Within r2SCAN, CsNO3 in Pmmn (+2% biaxial strain in the (100) plane) is found to have a volume of 18 Å³ per atom. When unstrained CsNO3 (P31) is measured, the volume is 18.00 Å³/atom (diffraction).
IrRuMnNb in F-43m (+1% biaxial strain parallel to (111)) was studied in r2SCAN, where its magnetic moment equals 1.2 μB/atom.
Within HSE06, NbFe4Pd in F-43m is found to have a B_0 of 147 GPa.
Pt3PdHf2 in P4mm was studied in PET-OMAD-S (machine-learned potential), where its single-crystal elastic constant C44 equals 68.30 GPa and its ν_VRH equals 0.368.
Within RS-DDH, anatase (titanium dioxide) is found to have a calculated energy band gap of 3.5 eV. Measurements on TiO2 (I41/amd) find a band gap of 3.2 eV (anatase, bulk).
Ca4Rb3CsAs2Sb2 in I4mm was studied in LDA, where its calculated energy band gap equals 1.6 eV.
rutile tin dioxide in P4_2/mnm (at 10 gigapascals) was studied in HSE06@PBE, where its calculated energy band gap equals 3.3 eV. In experiments on SnO2 (P42/mnm) at ambient pressure, the band gap is 3.5 eV (approximate).
Ag2Y2TeSSe2 in Cm was studied in r2SCAN, where its average nearest-neighbor distance around S (CN = 5) equals 2.726 Å and its average nearest-neighbor distance around Te (CN = 5) equals 2.961 Å.
magnesium orthogermanate in Imma was studied in sX-LDA (remark: doubtful: it includes the strain energy of another functional's geometry), where its energy difference ΔE with respect to the Fd-3m phase equals 53.75 meV per atom.
PdCu in P3m1 was studied in r2SCAN, where its ρ(300 K) equals 4 μΩ cm. When PdCu (Pm-3m) is measured, the resistivity is 5.48 μΩ cm (polycrystal, 295 K, resistometry).
SnB2O3Br2 in P31m was studied in r2SCAN+rVV10, where its volume equals 16 Å³ per atom.
SrBi2O4 in R-3m (+3% uniaxial strain along [11-20]) was studied in PBEsol+D3(BJ), where its energy difference ΔE with respect to the unstrained lattice equals 1.906 meV per atom and its uniaxial stress σ (positive in tension) equals 1.077 GPa.
Within r2SCAN, Zn2MnBa2As2O2 in I4/mmm is found to have a density of states within about 0.2 eV of the Fermi energy of 0.052 states/eV per atom, a spin polarisation in the vicinity of the Fermi level of 44.07 % and a max. atomic spin moment m_s of 4.176 Bohr magnetons.
TaNb2Os3Rh6 in C2/m was studied in HSE06, where its density of states within about 0.4 eV of the Fermi energy equals 0.493 states/eV per atom and its enthalpy of mixing ΔH_mix from the P4/mmm end members TaOsRh2 and NbOsRh2 equals 0.007 meV per atom.
Within r2SCAN+D3(BJ), NTe2O in P-1 is found to have a density of states within about 0.4 eV of the Fermi energy of 0.214 states/eV per atom.
Ga4N2PAs in R3m was studied in HSE06, where its volume equals 16 Å³ per atom.
Within PBEsol, Ag3Ni3O4 in R-3m is found to have a magnetic moment of 0.1 μB/atom.
Zn3Mg3S4Se2 in P3m1 was studied in SCAN (remark: doubtful: it includes the strain energy of another functional's geometry), where its formation energy equals -1.2 eV per atom.
Within HSE06, SnCuLaS3 in P2_1/m (remark: doubtful: this method may have relaxed the cell to another structure than the given one) is found to have a lowest zone-center optical phonon frequency (negative if imaginary) of 48.16 cm⁻¹.
Within WC, AlW in P4/nmm is found to have a density of states within about 0.2 eV of the Fermi energy of 0.474 states/eV per atom and an average electron speed at the Fermi level of 4.576 10⁵ m/s.
GaInLa2O6 in R-3 was studied in r2SCAN, where its volume equals 13 Å³ per atom.
GaRh2Hf in I4/mmm was studied in PET-OMat-S (machine-learned potential) (remark: without LO-TO splitting), where its top zone-centre optical mode equals 185 cm⁻¹.
ScPt2Zn in I4/mmm (-2.25% uniaxial strain along [100]) was studied in MACE-MPA-0 (machine-learned potential), where its volume equals 16 Å³ per atom.
Within PBEsol, beta-Sn in I41/amd (+1.2% biaxial strain in the (100) plane) is found to have a calculated energy band gap of 0.0 eV. When unstrained Sn (I41/amd) is measured, the band gap is 0 eV (a metal, no gap).